First-principles data

Formula, Space group, measured, Functional, Bulk modulus B [GPa]
Sr2SbBr, I4_1/amd, -, vdW-DF2, 28
Al4Si4TeSe3, Pm, -, rev-vdW-DF2, 36
PdPtSi2, Pmn2_1, -, MACE-MPA-0 (machine-learned potential), 165
CoCuSn2, P-6m2, -, PET-OMat-S (machine-learned potential), 90
Y5ScRh3Pd3, Imm2, -, PET-MAD-S 1.6 (machine-learned potential), 94
Y3PdZn3Si2, P-62m, -, GGA-PBEsol, 96
La2O3 (lanthanum oxide), R-3c, "La2O3 (P-3m1): bulk modulus = 102 GPa (powder, high-pressure X-ray diffraction)", AM05, 107
HfSnS4, C2/c, -, rVV10, 36